When Al5InGa2Sb2As6 (space group Pm) (-1% uniaxial strain along [010]) is calculated with HSEsol, the theoretical band-gap energy is 1.34 eV.
When Ni5PtMn2 (space group #123) is calculated with SevenNet-l3i5 (machine-learned potential), the average volume per atom is 12.0 Å³ per atom.
We ran PBE on AlNb6Sb (space group #200) and found that its lattice parameter along the a axis is 5.246 angstrom, its density ρ is 8.120 g/cm³, its average nearest-neighbor distance ⟨d_NN⟩ is 2.658 angstrom, its minimum first-shell coordination distance d_min of Sb is 2.946 angstrom and its maximum first-shell Sb–neighbour separation r_max is 2.946 angstrom.
We ran PBE on InRbSe (space group #63) (with the lattice vectors of RbAuSe) and found that its average nearest-neighbor distance ⟨d_NN⟩ is 3.037 angstrom and its average distance from the In site to its 2 nearest neighbors is 3.004 angstrom.
When MgZn4S5 (space group R3m) (+3% biaxial strain in the (0001) plane) is calculated with PBE0, the theoretical direct gap E_g,dir is 3.711 eV.
We ran HSE06@PBE on Cs2YAgF6 (space group Fm-3m) (+4.5% biaxial strain in the (110) plane) and found that its theoretical band-gap energy is 5.27 eV.
When AuSbS2 (space group C2/c) is calculated with HSE06, the theoretical band-gap energy is 2.19 eV.
When SnAuRhMn (space group #216) (at a pressure of 15 GPa) is calculated with PBEsol, the electronic DOS in a window of about ±0.2 eV centered on the Fermi energy is 0.569 states/eV per atom, the average Fermi velocity is 5.295 10⁵ m/s, the spin polarisation near the Fermi level is -25.19 % and the highest spin magnetic moment among all atomic sites is 3.587 μB.
We ran PBE+D3(BJ) on NbSnSe2Te2 (space group P2/m) (-1.5% biaxial strain in the (001) plane) and found that its maximum first-shell Te–neighbour separation r_max is 2.978 angstrom and its (001) out-of-plane strain is 0.796 %.
When NaLaTi2O6 (sodium lanthanum titanate) (space group #123) is calculated with PBEsol, the lattice parameter along the a axis is 3.855 angstrom, the c is 7.801 angstrom, the density ρ is 5.064 g/cm³, the average nearest-neighbor distance ⟨d_NN⟩ is 2.079 angstrom, the minimum first-shell coordination distance d_min of La is 2.644 angstrom and the maximum first-shell La–neighbour separation r_max is 2.726 angstrom.
We ran r²SCAN on simple cubic germanium (space group #221) and found that its electronic DOS in a window of about ±0.2 eV centered on the Fermi energy is 0.438 states/eV per atom, its average Fermi velocity is 14.68 10⁵ m/s, its Hill shear modulus is 30.68 GPa, its VRH-averaged elastic modulus E is 81.69 GPa, its elastic stiffness constant C11 is 168.7 GPa and its elastic stiffness constant C12 is 36.63 GPa. In the lab, Ge (Fd-3m) shows a shear modulus of 52 GPa (300 K, sqrt(C44(C11-C12)/2) from single-crystal constants) and a Young's modulus of 141 GPa (single crystal).
When ZnNi3K4F12 (space group #229) is calculated with PBE+U, the total magnetic moment per atom is 0.10 Bohr magnetons per atom.
We ran PBE+D3(BJ) on PbK4CTe (space group #160) and found that its formation energy is 0.07 eV per atom.
We ran HSE06 on PbZrSr2O6 (space group #38) and found that its theoretical direct gap E_g,dir is 2.368 eV.
When Mn3Co3Pt2 (space group P-4m2) is calculated with PBE, the electronic DOS in a window of about ±0.2 eV centered on the Fermi energy is 1.473 states/eV per atom, the spin polarisation near the Fermi level is -7.38 % and the highest spin magnetic moment among all atomic sites is 3.253 μB.
We ran LDA+SOC on rhombohedral Sb (space group R-3m) (remark: doubtful) and found that its electronic DOS in a window of about ±0.2 eV centered on the Fermi energy is 0.068 states/eV per atom.
When CuGaS2 (copper gallium disulfide) (space group #166) is calculated with LDA, the electronic DOS in a window of about ±0.2 eV centered on the Fermi energy is 0.368 states/eV per atom, the average Fermi velocity is 4.266 10⁵ m/s, the Hill shear modulus is 50.69 GPa, the VRH-averaged elastic modulus E is 131.6 GPa, the elastic stiffness constant C11 is 180.6 GPa and the elastic stiffness constant C12 is 73.05 GPa.
When Ga5AlP6 (space group Cm) (+1% biaxial strain in the (001) plane) is calculated with PBE, the theoretical band-gap energy is 1.57 eV.
When InCoMn (space group #216) is calculated with MACE-MPA-0 (machine-learned potential), the average volume per atom is 18.8 Å³ per atom.
When MgO (magnesia) (space group #123) is calculated with optB88-vdW, the average volume per atom is 15.2 Å³ per atom. Experiment gives MgO (Fm-3m) a volume of 9.35 Å³/atom (300 K, diffraction).
When BeGeCTe (space group #24) (-1.6% axial strain in the [100] direction) is calculated with PBEsol, the strain energy is 1.201 meV atom⁻¹ and the σ (uniaxial, tension positive) is -1.290 GPa.
When MoWTaSi6 (space group #8) is calculated with LDA, the formation energy is -0.51 eV per atom.
We ran PBEsol on Zn2CdTe3 (space group #8) (Cm configuration, 44% heteroatomic pairs) and found that its m_h* (harmonic average over directions) is 0.175 m₀.
We ran PBE on WTaSe4 (space group #187) and found that its electronic DOS in a window of about ±0.2 eV centered on the Fermi energy is 0.417 states/eV per atom.